Pt₂GeSi (space group Pmc2₁), -1% isotropic strain within the (001) plane
functional: PBE
density of states within about 0.2 eV of the Fermi level: 0.246 states/eV per atom
energy relative to the unstrained cell: 2.334 meV/atom
mean in-plane stress, positive in tension: -2.285 GPa

CaF2-type In₂Au
functional: PBEsol
density of states within about 0.2 eV of the Fermi level: 0.350 states/eV per atom
mean Fermi velocity: 11.50 10⁵ m/s

Sn₄AuIn₄Cu (space group C2), -0.75% isotropic strain within the (001) plane
functional: SCAN
remark: doubtful: the k-mesh, or the interpolation on it, may be too coarse
density of states within about 0.2 eV of the Fermi level: 0.359 states/eV per atom

TaTiTe₄ (space group P3̄m1)
functional: LDA
density of states within about 0.2 eV of the Fermi level: 0.592 states/eV per atom

TaHf (space group Cmmm)
functional: PBEsol
density of states within about 0.2 eV of the Fermi level: 1.690 states/eV per atom
mean Fermi velocity: 4.033 10⁵ m/s

Sn₂Zr₂SSe₇, 2D sheet
functional: r2SCAN+rVV10
density of states within about 0.2 eV of the Fermi level: 0.131 states/eV per atom

Bi₂ZrMg (space group R3̄m), ε = +1% along [0001], all other strain components zero
functional: r2SCAN
density of states within about 0.2 eV of the Fermi level: 0.350 states/eV per atom
mean Fermi velocity: 5.195 10⁵ m/s

Ni₂PdCo₂ (space group R3̄m), -1% isotropic strain within the (0001) plane
functional: PBE
density of states within about 0.2 eV of the Fermi level: 1.176 states/eV per atom
spin polarisation near the Fermi level: -72.49 %
largest spin moment on one atom: 1.776 μB

Re (space group Fm3̄m)
functional: LDA
density of states within about 0.2 eV of the Fermi level: 0.848 states/eV per atom
mean Fermi velocity: 7.535 10⁵ m/s
shear modulus (Hill average): 201.1 GPa
Young's modulus (Hill average): 517.4 GPa
elastic constant C11: 612.4 GPa
elastic constant C12: 299.7 GPa
measured: Re (P63/mmc): shear modulus 178 GPa, Young's modulus 466 GPa (293 K)

RhNb (space group Pmma), [010], [100] shear strain component = +3%
functional: PBEsol
density of states within about 0.2 eV of the Fermi level: 1.020 states/eV per atom
mean Fermi velocity: 3.986 10⁵ m/s
energy relative to the unstrained cell: 2.779 meV/atom
shear stress: 2.016 GPa

NbVS₄ (space group P6̄m2), -1.2% isotropic strain within the (0001) plane
functional: optB86b-vdW
density of states within about 0.2 eV of the Fermi level: 0.636 states/eV per atom
spin polarisation near the Fermi level: -17.17 %
largest spin moment on one atom: 0.884 μB

Pt₂Co₄RhPd (space group P2/m)
functional: PBEsol
density of states within about 0.2 eV of the Fermi level: 1.113 states/eV per atom
spin polarisation near the Fermi level: -59.35 %
largest spin moment on one atom: 1.890 μB

MoW (space group Imma), ε = +2.4% along [010], all other strain components zero
functional: WC
density of states within about 0.2 eV of the Fermi level: 0.546 states/eV per atom

Ru₆MoW (space group P6̄m2), +1% isotropic strain within the (0001) plane
functional: PBEsol
density of states within about 0.2 eV of the Fermi level: 1.025 states/eV per atom
energy relative to the unstrained cell: 5.304 meV/atom
mean in-plane stress, positive in tension: 6.284 GPa

δ-SnAu (space group P6₃/mmc), [0001], [112̄0] shear strain component = +4.5%
functional: PBEsol
density of states within about 0.2 eV of the Fermi level: 0.329 states/eV per atom
mean Fermi velocity: 11.15 10⁵ m/s
energy relative to the unstrained cell: 3.872 meV/atom
shear stress: 1.280 GPa

SnSi3C2Ge2 (space group P3m1)
functional: LDA
density of states within about 0.2 eV of the Fermi level: 0.226 states/eV per atom

Pd₃Pt₂Ge₂Si₃ (space group P3m1)
functional: r2SCAN
density of states within about 0.2 eV of the Fermi level: 0.384 states/eV per atom

HfSi₄C₃Ge₂ (space group I4̄m2)
functional: PBE
density of states within about 0.2 eV of the Fermi level: 0.279 states/eV per atom

Ag₂Li (space group P6̄2m), -1.2% strain applied along the [11̄00] axis
functional: RPBE
remark: doubtful: the k-mesh, or the interpolation on it, may be too coarse
density of states within about 0.2 eV of the Fermi level: 0.253 states/eV per atom

In₃Ag₂Au (space group Amm2)
functional: WC
density of states within about 0.2 eV of the Fermi level: 0.291 states/eV per atom

CrPC (space group R3̄m)
functional: revTPSS
density of states within about 0.2 eV of the Fermi level: 0.631 states/eV per atom

NiPdLa₂Si₄ (space group Amm2)
functional: PBEsol
density of states within about 0.2 eV of the Fermi level: 0.426 states/eV per atom

ZnPb₃Te₄ (space group R3̄m), under an applied pressure of 6 GPa
functional: PBEsol
remark: doubtful
density of states within about 0.2 eV of the Fermi level: 0.101 states/eV per atom

Ti2SiGe (space group P-6m2), +1% biaxial strain in the (11-20) plane
functional: LDA
remark: doubtful
density of states within about 0.2 eV of the Fermi level: 0.535 states/eV per atom

WNb2CN2 (space group C2)
functional: WC
density of states within about 0.2 eV of the Fermi level: 0.118 states/eV per atom

FeSi (space group P2₁3), lattice parameters set to RuSi values
functional: PBEsol
density of states within about 0.2 eV of the Fermi level: 0.908 states/eV per atom
spin polarisation near the Fermi level: -74.36 %
largest spin moment on one atom: 1.179 μB

ZrTe₂ (space group P3̄m1), under an applied pressure of 3 GPa
functional: PBE
density of states within about 0.2 eV of the Fermi level: 0.356 states/eV per atom
mean Fermi velocity: 5.901 10⁵ m/s

NbHfTe₄ (space group P2/m)
functional: PBE
density of states within about 0.2 eV of the Fermi level: 0.584 states/eV per atom

ZrHf₃ (space group Pmm2), +2.4% isotropic strain within the (010) plane
functional: r2SCAN
density of states within about 0.2 eV of the Fermi level: 0.670 states/eV per atom
mean Fermi velocity: 4.192 10⁵ m/s

Cd₂CaS₃ (space group Cmmm)
functional: PBE+D3
density of states within about 0.2 eV of the Fermi level: 0.159 states/eV per atom

TiHfCSi (space group Pmn2₁), +1.2% isotropic strain within the (001) plane
functional: PBEsol
density of states within about 0.2 eV of the Fermi level: 0.362 states/eV per atom
energy relative to the unstrained cell: 4.578 meV/atom
mean in-plane stress, positive in tension: 4.509 GPa

ReMoS₄ (space group P6̄m2), lattice parameters set to MoReSe₄ values
functional: r2SCAN+rVV10
density of states within about 0.2 eV of the Fermi level: 0.433 states/eV per atom